hexagonal Li2B3C3 (P63/mcm, #193), face: (0 0 1) by r2SCAN => area fraction of {0001} facets in the Wulff shape 41 %
monoclinic NaCaBiMoO6 (P21, #4) by HSE06 => computed min. direct gap 4.05 eV, computed band gap with SOC 3.95 eV
rhombohedral Zr2WRe3 (R-3, #148), (10-11) surface by r2SCAN => specific surface energy 3.13 J/m²
hexagonal Pb2TaS2 (P63/mmc, #194) by vdW-DF3-opt2 => heat of formation -0.72 eV/atom
tetragonal polonium monosulfide (PoS) (P42/mmc, #131) by r2SCAN+rVV10 => cell volume per atom 31.5 Å3/atom
Ba2Au12Ge7 (P-3) by r2SCAN => cell volume per atom 20.5 Å3/atom
Ni5Cu10BN (P3m1) by r2SCAN => heat of formation -0.08 eV/atom
Pt9Ge2As6 (Fm-3m) by r2SCAN+rVV10 => computed band gap 0.00 eV
orthorhombic lead(II) oxide (PbO) (Aem2, #39) by r2SCAN+rVV10 => heat of formation -1.26 eV/atom; vs experimental value: PbO (litharge, P4/nmm): formation enthalpy = -217.3 kJ/mol (298 K)
Zr5Cd4PbB8 (P-6m2) by r2SCAN => net magnetization 0.00 μ_B/atom
Hf (Fm-3m) by r2SCAN => bulk modulus 103 GPa; vs experimental value: Hf (P63/mmc): bulk modulus = 109 GPa
Ni2SnI6 (R3m) by r2SCAN+rVV10 => heat of formation -0.35 eV/atom